Computed values

Q: What does GGA-PBE give for L12 FeCu3 (remark: not the ground state)?
A: The lowest ω_opt(Γ) (< 0 if imaginary) is 152.2 cm⁻¹.

Q: What does GGA-PBEsol give for CaH12O6Br2 [P321, no. 150]?
A: The lowest ω_opt(Γ) (< 0 if imaginary) is 63.16 cm⁻¹, the ε_∞ (isotropic average) is 2.748, the static refractive index n(0) averaged over directions is 1.657 and the birefringence (n_e − n_o) is -0.052.

Task: estimate the GGA-PBE result for Zr2Sn3O10 [Cmmm].
Answer: lowest ω_opt(Γ) (< 0 if imaginary) 66.07 cm⁻¹

Q: What does GGA-PBEsol give for Ge5Si [P3m1, no. 156]?
A: The lowest ω_opt(Γ) (< 0 if imaginary) is 53.13 cm⁻¹.

Task: estimate the GGA-PBE result for CaMg2Sb2 [P-3m1] (+1.2% uniaxial strain along [1-100]).
Answer: lowest ω_opt(Γ) (< 0 if imaginary) 74.00 cm⁻¹

Task: estimate the LDA result for antifluorite dipotassium monoxide (under uniaxial strain of +1.6% in the [111] direction, other dimensions fixed).
Answer: lowest ω_opt(Γ) (< 0 if imaginary) 160.0 cm⁻¹

Q: What does GFN1-xTB (tight binding) give for WNbS2Se2 [P3m1, no. 156] (remark: doubtful: it relaxed to a cell whose proportions differ from the given one's by over 8%)?
A: The lowest ω_opt(Γ) (< 0 if imaginary) is 11.87 cm⁻¹.

Q: What does GGA-PBE give for ZrHfN2 [P-6m2]?
A: The lowest ω_opt(Γ) (< 0 if imaginary) is 147.4 cm⁻¹.

Task: estimate the PET-OMat-S (machine-learned potential) result for ordered Cd0.2Zn0.8S [R3m, no. 160].
Answer: lowest ω_opt(Γ) (< 0 if imaginary) 39.85 cm⁻¹

Q: What does SevenNet-0 (machine-learned potential) give for IrCu5 [C2/m, no. 12]?
A: The lowest ω_opt(Γ) (< 0 if imaginary) is 71.82 cm⁻¹.

Task: estimate the MACE-MPA-0+D3(BJ) (machine-learned potential) result for ordered In0.5Ga0.5P [P3m1, no. 156].
Answer: lowest ω_opt(Γ) (< 0 if imaginary) 46.07 cm⁻¹

Q: What does PBEsol+D3(BJ) give for Cd2STe [P63mc]?
A: The lowest ω_opt(Γ) (< 0 if imaginary) is 19.50 cm⁻¹.

Task: estimate the GGA-PBEsol result for GaAl2N3 [P3m1].
Answer: lowest ω_opt(Γ) (< 0 if imaginary) 144.6 cm⁻¹, ε_∞ (isotropic average) 4.984, static refractive index n(0) averaged over directions 2.232 and birefringence (n_e − n_o) -0.003
When GaAl2N3 (alloy, P63mc) is measured, the refractive index is 2.211 (film, along c, prism coupling at 632.8 nm).

Q: What does PET-OMat-S (machine-learned potential) give for RuCo2Ni2Si10 [R3m, no. 160]?
A: The lowest ω_opt(Γ) (< 0 if imaginary) is 57.26 cm⁻¹.

Task: estimate the WC result for ordered In0.5Sc0.5N [P3m1, no. 156].
Answer: lowest ω_opt(Γ) (< 0 if imaginary) 121.8 cm⁻¹

Q: What does GGA-PBEsol give for YAlN2 [R-3m, no. 166]?
A: The lowest ω_opt(Γ) (< 0 if imaginary) is 168.1 cm⁻¹ and the ε_∞ (isotropic average) is 8.208.

Task: estimate the GGA-PBEsol result for KLaZr2O6 [P4/mmm, no. 123].
Answer: lowest ω_opt(Γ) (< 0 if imaginary) -79.91 cm⁻¹

Task: estimate the GGA-PBEsol result for rhombohedral perovskite cesium triiodogermanate (ε_biax = +0.5% in the (11-20) plane).
Answer: lowest ω_opt(Γ) (< 0 if imaginary) 20.81 cm⁻¹

Q: What does GGA-PBEsol give for Cu2NiAl [Fm-3m, no. 225]?
A: The lowest ω_opt(Γ) (< 0 if imaginary) is 175.9 cm⁻¹.

Q: What does r²SCAN give for fluorite-type CoSi2 [Fm-3m]?
A: The lowest ω_opt(Γ) (< 0 if imaginary) is 339.2 cm⁻¹.

Q: What does PBEsol+D3(BJ) give for GaAl2As3 [I-4m2, no. 119] (uniaxial strain ∥ [001]: +2%)?
A: The lowest ω_opt(Γ) (< 0 if imaginary) is 74.89 cm⁻¹.

Q: What does PET-OMAD-S (machine-learned potential) give for Hf2HgN2 [P4mm, no. 99]?
A: The lowest ω_opt(Γ) (< 0 if imaginary) is -34.27 cm⁻¹.

Q: What does GGA-PBE give for KNbO3 [Amm2] (started as Pm)?
A: The lowest ω_opt(Γ) (< 0 if imaginary) is 35.42 cm⁻¹, the ε_∞ (isotropic average) is 5.136 and the static refractive index n(0) averaged over directions is 2.266.
Experimentally, KNbO3 (Amm2) has an electronic permittivity of 4.5 (single crystal, at 1060 nm, square of refractive index at 1.06 um) and a refractive index of 2.33 (at 633 nm).

Q: What does MACE-MPA-0 (machine-learned potential) give for ordered Sn0.5Si0.25Ge0.25Se2 [Imm2, no. 44]?
A: The lowest ω_opt(Γ) (< 0 if imaginary) is -114.5 cm⁻¹.

Task: estimate the rev-vdW-DF2 result for WSnSe4 [P-6m2, no. 187] (with the lattice vectors of WSnS4).
Answer: lowest ω_opt(Γ) (< 0 if imaginary) 36.64 cm⁻¹

Task: estimate the MACE-MPA-0 (machine-learned potential) result for FeGeSiO6 [P2, no. 3].
Answer: lowest ω_opt(Γ) (< 0 if imaginary) -73.31 cm⁻¹

Task: estimate the SevenNet-0 (machine-learned potential) result for Ir3NiSi4 [Pm, no. 6].
Answer: lowest ω_opt(Γ) (< 0 if imaginary) 70.45 cm⁻¹

Task: estimate the r2SCAN+rVV10 result for hafnium(IV) sulfide [P-3m1, no. 164] (with the lattice vectors of HfSe2).
Answer: lowest ω_opt(Γ) (< 0 if imaginary) 142.1 cm⁻¹

Q: What does MACE-MPA-0 (machine-learned potential) give for Sc2CaSnO6 [R3, no. 146]?
A: The lowest ω_opt(Γ) (< 0 if imaginary) is 164.4 cm⁻¹.

Task: estimate the MEAM (force field) result for MnFe2Co [P-6m2].
Answer: lowest ω_opt(Γ) (< 0 if imaginary) 85.09 cm⁻¹

Task: estimate the vdW-DF-C09 result for SrCl2 [Pnnm] (on the lattice of CaCl2).
Answer: lowest ω_opt(Γ) (< 0 if imaginary) -48.04 cm⁻¹

Task: estimate the GGA-PBE result for beta-disodium disulfide (uniaxial strain ∥ [0001]: +0.5%).
Answer: lowest ω_opt(Γ) (< 0 if imaginary) 64.01 cm⁻¹